Simulation summary

1. Ru3Te4 in R-3m, on the lattice of Pt3Te4: OFR2 average DOS within approximately ±0.2 eV of the Fermi level 0.864 states/eV per atom
2. GaOsO$_4$ in P2$_1$/c: MACE-MPA-0 (machine-learned potential) K$_0$ 172 GPa
3. AlGa$_5$P$_4$Sb$_2$ in P3m1: HSE06 calculated minimum direct energy gap 0.178 eV
4. Al$_2$InNAs$_2$ in P3m1: LDA average DOS within approximately ±0.4 eV of the Fermi level 0.132 states/eV per atom
5. MnLiPO$_5$ in P-1: r2SCAN net magnetic moment μ 0.00 μB per atom
6. He in P63/mmc: r2SCAN+D4 (remark: doubtful: the cell may not be fully relaxed) average volume per atom 18.5 Å³ per atom
7. Ga$_4$Au$_3$ZnMg$_2$Sr$_2$ in Cm: PBEsol ΔE$_f$ -0.54 eV/atom
8. Y$_2$C$_3$N$_6$ in C2/m, [010] axis strained uniaxially by +2%: SevenNet-l3i5 (machine-learned potential) energy relative to the unstrained structure 1.409 meV per atom, applied uniaxial stress (σ > 0 for tension) 1.708 GPa
9. Pt$_5$SSe$_4$Te$_5$ in P3m1: HSE12 calculated energy band gap 0.00 eV
10. Al$_8$Cu$_3$CoRu$_4$ in Amm2: r2SCAN D$_{calc}$ 6.984 g/cc, mean nearest-neighbour distance 2.527 Å, a 3.000 Å, lattice parameter b 5.875 Å, lattice parameter c 23.47 Å, mean Co-site bond distance (CN = 8) 2.512 Å
11. MoRaF$_6$ in R-3m: r2SCAN+SOC largest atomic spin magnetic moment 1.697 μB, largest absolute orbital contribution to an atom's magnetic moment 0.137 μB
12. Co$_2$MgCaSi$_2$ in P-3m1, under an applied pressure of 3 GPa: PBEsol average DOS within approximately ±0.2 eV of the Fermi level 0.644 states/eV per atom, spin polarisation in the vicinity of the Fermi level -7.44 %, largest atomic spin magnetic moment 0.207 μB
13. SnGeO$_4$ in Cmmm, +2.4% equibiaxial strain in (100): PBEsol harmonic mean of the directional hole effective masses 1.454 m_e, energy relative to the unstrained structure 17.82 meV per atom, average in-plane stress (tensile positive) 10.73 GPa
14. Al$_2$NiV$_2$B$_2$ in Cmmm, biaxially strained by -3% in the (001) plane, cell otherwise fixed: PBEsol+DMFT highest long-lived on-site d-electron moment in the paramagnetic (PM) phase 0.202 μB, largest instantaneous d-shell moment m$_{inst}$ 1.806 μB, m*/m$_{band}$ 1.226
15. NbSeSH in R3m, [11-20] axis strained uniaxially by -1.5%: HSE06+BSE RI at 589 nm (incl. excitons) 3.767
16. NiTi$_3$Ge$_2$Si$_2$ in Pmm2: rev-vdW-DF2 (remark: doubtful: it includes the strain energy of another functional's geometry) ΔE$_f$ -0.41 eV/atom
17. GaAlZn$_2$Y in Pma2: r2SCAN-L average DOS within approximately ±0.4 eV of the Fermi level 0.250 states/eV per atom
18. In$_2$CuCo$_3$ in P3m1, under an applied pressure of 4.5 GPa: PBEsol a 2.794 Å, lattice parameter c 12.23 Å, D$_{calc}$ 9.438 g/cc, mean nearest-neighbour distance 2.498 Å, mean In-site bond distance (CN = 12) 2.747 Å
19. TaGeAs in P4/nmm: SCAN (remark: doubtful: it includes the strain energy of another functional's geometry) ΔE$_f$ -0.36 eV/atom
20. Ga$_4$CdP$_4$Se in R3m, same cell size and shape as CdGa$_4$As$_4$Se: HSE06 calculated minimum direct energy gap 1.485 eV
21. TiPb$_2$O$_4$ in I4/mmm, under an applied pressure of 12 GPa: TPSS average volume per atom 13.0 Å³ per atom
22. ZrAg$_3$F$_7$ in R3m: LDA (remark: doubtful) harmonic mean of the directional hole effective masses 3.893 m_e
23. C10H24P2O4 in C2/m: LDA (remark: doubtful) conduction-band effective mass 2.28 m_e
24. YNi4Cd in F-43m, +0.5% biaxial strain in the (001) plane: SCAN+rVV10 average DOS within approximately ±0.2 eV of the Fermi level 0.652 states/eV per atom
25. monoclinic In$_2$Ge$_2$O$_7$, -3.6% equibiaxial strain in (100): MACE-MPA-0 (machine-learned potential) average volume per atom 13.0 Å³ per atom; vs measured: unstrained In2Ge2O7 (C2/m): volume = 12.73 Å³/atom (300 K, diffraction)
26. In$_4$Cu$_4$AgPt$_3$ in P3m1, same cell size and shape as Ni$_3$AgCu$_4$In$_4$: PBEsol mean nearest-neighbour distance 2.589 Å, avg. 1NN shell distance (Pt site) 2.842 Å
27. Al$_8$Fe$_4$Hf in I4/mmm: r2SCAN net magnetic moment μ 0.47 μB per atom
28. Zn$_2$Ni$_4$Sc$_3$ in C2/m: HSE06 average volume per atom 14.9 Å³ per atom
29. In2Al3As4Sb in Imm2, on the lattice of Ga2Al3As4Sb: PBEsol elastic Debye temperature θ$_D$ 280.7 K
30. Cd$_6$NiMn in I4/mmm, under an applied pressure of 12 GPa: LDA average DOS within approximately ±0.4 eV of the Fermi level 0.454 states/eV per atom, largest atomic spin magnetic moment 3.118 μB
31. PbGaMo$_4$C$_2$ in P-6m2: r2SCAN D$_{calc}$ 9.891 g/cc, mean nearest-neighbour distance 2.312 Å, a 3.171 Å, lattice parameter c 13.20 Å, mean Pb-site bond distance (CN = 6) 3.034 Å
32. Zn$_6$MgTe$_7$ in R3m, +2.25% equibiaxial strain in (11-20): PBEsol harmonic mean of the directional hole effective masses 0.199 m_e, energy relative to the unstrained structure 7.742 meV per atom, average in-plane stress (tensile positive) 1.965 GPa